When beta-Sn (I41/amd) is calculated with DFT-PBEsol (remark: doubtful: the k-mesh, or the interpolation on it, may be too coarse), the lattice parameter a is 5.807 Å and the unit cell dimension c is 3.192 Å. Experimentally, Sn (I41/amd) has a = 5.83, c = 3.18 Å (β).
We ran r2SCAN+rVV10 on Ir₂AsPO₈ (Imm2, No. 44) and found that its maximum local spin moment is 0.000 μB.
When PdPtYLa (Amm2, No. 38) is calculated with optPBE-vdW, the mean atomic volume is 24.2 Å³/atom.
We ran r2SCAN+rVV10 on VTiO₃ (R3c, No. 161) (remark: not the ground state; doubtful: the gap is so narrow that the bands may be crossed or inverted) and found that its theoretical electronic band gap is 0.09 eV.
When AgCoZnGa (F-43m) is calculated with MACE-MPA-0 (machine-learned potential), the K0 is 115 GPa.
We ran DFT-r2SCAN on Mg3Hg2ZnSe6 (P3m1) (remark: doubtful) and found that its κl,avg (300 K) is 1.414 W/mK, its κL perpendicular to c at 300 K is 1.921 W/mK, its κL,c(300 K) is 0.400 W/mK and its mean κ_lat of the monoisotopic crystal at T = 300 K is 1.448 W/mK.
We ran DFT-PBEsol on AsTe3 (Pmmm) (on the lattice of SbTe3) and found that its mean nearest-neighbour (NN) spacing is 3.119 Å and its ⟨dNN⟩ (As site, 6-fold coordination) is 3.134 Å.
When ZnCuAgSiTe₃Se (P1, No. 1) is calculated with DFT (LDA) (remark: doubtful), the CBM effective mass is 0.07 m_0.
When SnAuCu (I4/mmm, No. 139) is calculated with DFT (LDA), the heat of formation is -0.08 eV per atom.
We ran DFT-r2SCAN on Al₄Co₂Rh (R-3m, No. 166) and found that its mean atomic volume is 13.3 Å³/atom.
When SnPt₂Co (P4/mmm, No. 123) is calculated with DFT-PBEsol (remark: not the ground state), the elastic constant C12 is 184.8 GPa, the elastic constant C13 is 158.6 GPa, the elastic constant C33 is 332.1 GPa, the elastic constant C44 is 92.87 GPa, the maximum local spin moment is 1.004 μB and the Poisson's ratio from the Hill-averaged bulk and shear moduli is 0.314.
When RbMgH2F (P4/mmm) (+2.25% uniaxial strain along [110]) is calculated with PBEsol+D4, the static relative permittivity is 8.8.
We ran mBJ on LiClF₂ (P6₃/mmc, No. 194) and found that its CBM effective mass is 1.37 m_0.
We ran DFT-r2SCAN on TlSeO₃F (P2₁/m, No. 11) and found that its theoretical electronic band gap is 1.75 eV.
We ran DFT-r2SCAN on kesterite Cu2ZnGeS4 (I-4) (+2% biaxial strain in the (100) plane) (remark: without LO-TO splitting) and found that its top zone-centre optical mode is 359 1/cm.
When Al₃In₂As₄Sb (R3m, No. 160) is calculated with SevenNet-l3i5 (machine-learned potential) (remark: without LO-TO splitting), the top zone-centre optical mode is 346 1/cm.
We ran DFT-HSE06 on shcherbinaite (V₂O₅) ([010], [100] shear strain component = +1.5%) and found that its theoretical electronic band gap is 3.42 eV. In the lab, unstrained V2O5 (Pmmn) shows a band gap of 2.06 eV (powder, diffuse reflectance).
When ZnPb₂Se₃ (Cc, No. 9) (cell parameters taken from Cd₂ZnSe₃) is calculated with SevenNet-0 (machine-learned potential), the lowest zone-center optical phonon frequency (negative if imaginary) is 18.25 1/cm.
We ran DFT-r2SCAN on KRbP₂F₈ (C2, No. 5) and found that its lowest zone-center optical phonon frequency (negative if imaginary) is 52.80 1/cm, its orientationally averaged electronic relative permittivity εr,∞ is 2.045 and its n_avg (long-wavelength limit, mean over directions) is 1.430.
We ran HISS on VW₃C₂N₂ (R-3m, No. 166) (cell parameters taken from Ti₃VC₂N₂) and found that its theoretical electronic band gap is 0.00 eV.
We ran rVV10 on ZnPd₂Sc (P4/mmm, No. 123) and found that its density of states N(E) averaged over approximately EF ± 0.2 eV is 0.690 states/eV per atom and its mean Fermi speed is 3.701 10⁵ m/s.
When Sc₂P (P4/nmm, No. 129) (cell parameters taken from Sc₂As) is calculated with r2SCAN+rVV10, the theoretical electronic band gap is 0.00 eV.
We ran DFT-HSE06 on Mg₂Ba₂SeS₃ (Pmm2, No. 25) (ε_[001] = +1%, uniaxial) and found that its theoretical electronic band gap is 3.04 eV.
When InAl₂Y₆Ag₃ (Immm, No. 71) is calculated with PET-OMat-S (machine-learned potential) (remark: without LO-TO splitting), the top zone-centre optical mode is 229 1/cm.
We ran PET-MAD-S 1.6 (machine-learned potential) on CdCa₂Te₃ (P-3m1, No. 164) and found that its heat of formation is -1.41 eV per atom.
We ran DFT-HSE06 on Al₂Zr (P6/mmm, No. 191) (uniaxially strained by -4.5% along [1-100], zero transverse strain) and found that its density of states N(E) averaged over approximately EF ± 0.2 eV is 0.281 states/eV per atom, its mean Fermi speed is 8.328 10⁵ m/s, its strain energy Es is 27.93 meV per atom and its σ (uniaxial, tension positive) is -11.85 GPa.
We ran DFT-PBEsol on ordered ZnSe₀.₈Te₀.₂ (R3m, No. 160) and found that its mean atomic volume is 23.4 Å³/atom.
We ran PET-MAD-S 1.6 (machine-learned potential) on WPbBaO₆ (P312, No. 149) and found that its K0 is 82 GPa.
When WTa₃Ti₂C₃ (P3m1, No. 156) is calculated with DFT-r2SCAN, the density of states N(E) averaged over approximately EF ± 0.2 eV is 0.597 states/eV per atom.
We ran DFT-r2SCAN on In₂LiPtTi₂ (P-6m2, No. 187) (cell parameters taken from Ti₂PtPdIn₂) and found that its density of states N(E) averaged over approximately EF ± 0.2 eV is 0.758 states/eV per atom, its orientationally averaged unscreened plasma frequency is 3.456 eV, its bare in-plane plasma frequency ωp,ab is 2.015 eV, its ħω_p,c is 5.264 eV, its product of resistivity and electron mean free path, averaged over directions is 13.69 10⁻¹⁶ Ω m² and its product of resistivity and electron mean free path in the ab plane is 36.02 10⁻¹⁶ Ω m².
When SrRuIrAs2 (I-4m2) is calculated with PET-OMAD-S (machine-learned potential), the mean atomic volume is 19.6 Å³/atom.
When La2PdIrIn4 (Amm2) is calculated with r2SCAN+SOC, the density of states N(E) averaged over approximately EF ± 0.2 eV is 0.625 states/eV per atom.